Calculated properties

DFT-PBE predicts that KCoO2 (I-4) (-1.5% biaxial strain in the (001) plane) has a strain normal to the (001) plane of 3.124 %. PBE+U gives Na$_{4}$HgVO$_{5}$ (Cmcm, no. 63) a lattice constant a of 9.864 Å, a lattice constant b of 5.805 Å and a lattice constant c of 11.09 Å. DFT (r2SCAN) predicts that GeSi2O6 (C222) has an electron effective mass of 0.53 m_e. SevenNet-0 (machine-learned potential) predicts that Na$_{4}$CTe$_{6}$O (P$\bar{6}$2m, no. 189) (remark: doubtful: it relaxed to a cell whose proportions differ from the given one's by over 8%) has a formation energy of -0.19 eV/atom. r²SCAN+rVV10 gives NbWS$_{4}$ (P$\bar{6}$m2, no. 187) a formation energy of -1.12 eV/atom. DFT-PBE predicts that Mn$_{3}$Cu$_{3}$SbP$_{2}$ (P$\bar{6}$, no. 174) (remark: not the ground state) has a formation energy of -0.04 eV/atom. In experiments on unstrained BN (hexagonal, P63/mmc), the band gap is 6.0 eV. rev-vdW-DF2 predicts that h-BN (P6$_{3}$/mmc, no. 194) (-1.6% uniaxial strain along [1-100]) (remark: doubtful: the k-points may have missed a band edge, or a crossing of bands) has a computed band gap of 3.53 eV. DFT-PBEsol predicts that 3R-CaSi$_{2}$ (+2.4% biaxial strain in the (0001) plane) has a density of states within about 0.2 eV of the Fermi level of 0.257 states/eV per atom, a mean Fermi velocity of 4.243 10⁵ m/s, an energy relative to the unstrained cell of 12.15 meV/atom and a mean in-plane stress, positive in tension of 3.573 GPa. PBE+D3(BJ) predicts that TiPt$_{3}$SSe$_{7}$ (P3m1, no. 156) has a density of states within about 0.4 eV of the Fermi level of 0.294 states/eV per atom, a spin polarisation near the Fermi level of 10.43 % and a largest spin moment on one atom of 0.122 μB. As measured, Nb (Im-3m) has a volume of 18.07 Å³/atom (diffraction). RPBE predicts that hexagonal close-packed Nb has a volume of 18.9 Å³/atom. PBE+U predicts that CuFeW$_{2}$O$_{8}$ (C2/c, no. 15) has a volume of 11.6 Å³/atom. HSE03 predicts that KScSn$_{2}$O$_{6}$ (Amm2, no. 38) (on the lattice of KScTi2O6) has a computed band gap of 4.27 eV. DFT (r2SCAN) gives ordered Ga$_{1.5}$Al$_{1.5}$N$_{2}$As (Pmm2, no. 25) a density of 4.854 g/cm³, a mean distance to the nearest neighbour of 2.031 Å, a lattice constant a of 3.412 Å, a lattice constant b of 3.463 Å, a lattice constant c of 14.36 Å and a mean distance from the N site to its 4 nearest neighbours of 1.987 Å. DFT (r2SCAN) predicts that NaNb$_{4}$O$_{5}$F (P4/mmm, no. 123) (+2% biaxial strain in the (001) plane) has a volume of 13.3 Å³/atom. As measured, Sn (I41/amd) has a highest zone-centre phonon of 132.5 cm⁻¹ (β-Sn, Γ5 mode, neutron scattering). GFN1-xTB (tight binding) gives beta-Sn (I4$_{1}$/amd, no. 141) (remark: without LO-TO splitting) a highest zone-center phonon of 207 cm-1. Measurements on InGaO3 (P63/mmc) find a volume of 11.42 Å³/atom (diffraction). PBE+D3 gives InGaO$_{3}$ (Cm, no. 8) a volume of 12.5 Å³/atom.